First-principles data

| compound | symmetry | system | measured | theory | result |
|---|---|---|---|---|---|
| Zr2GaN | C2/m, No. 12 | - | - | HSE | volume 15.9 Å³ per atom |
| RbNaMg2As2 | P4mm, No. 99 | - | - | GGA-PBEsol | directionally averaged hole effective mass (harmonic mean) 0.592 m_e; VRH shear modulus G 14.48 GPa; E_VRH 35.96 GPa; C11 69.48 GPa; C12 6.79 GPa |
| TaCoRh | C2/m | -1.5% biaxial strain in the (001) plane | - | HSE | calculated band gap Eg 0.00 eV |
| SiGe | P-6m2, No. 187 | - | - | LAK | formation energy per atom 0.05 eV atom⁻¹ |
| In4GaAs2Bi3 | R3m, No. 160 | - | - | HISS | calculated band gap Eg 0.00 eV |
| AlIn5P6 | P-31m, No. 162 | - | - | vdW-DF3-opt2 | mean density of states in a window of roughly ±0.4 eV centred on EF 0.381 states/eV per atom; highest Gamma-point phonon wavenumber of the calculated cell 263.3 1/cm |
| K2AlF5 (potassium pentafluoroaluminate) | P4/mmm, No. 123 | - | volume = 16.45 Å³/atom (diffraction) | MS0 | volume 16.3 Å³ per atom |
| ScGa2N3 | Cmc21, No. 36 | - | - | HSE | calculated band gap Eg 3.64 eV |
| Mg3Au3Ge | R-3m, No. 166 | - | - | LDA (VWN) | mean density of states in a window of roughly ±0.2 eV centred on EF 0.342 states/eV per atom |
| Pt5Al3 | Cmmm | - | - | GGA-PBEsol | Debye temperature from elastic constants 321.7 K |
| CMo2 | P-3m1, No. 164 | - | - | WC | mean density of states in a window of roughly ±0.2 eV centred on EF 0.477 states/eV per atom; mean carrier speed at the Fermi energy 6.341 10⁵ m/s |
| RbAgBr2 | P4/nmm, No. 129 | - | - | MACE-MPA-0+D3(BJ) (machine-learned potential) | volume 33.7 Å³ per atom |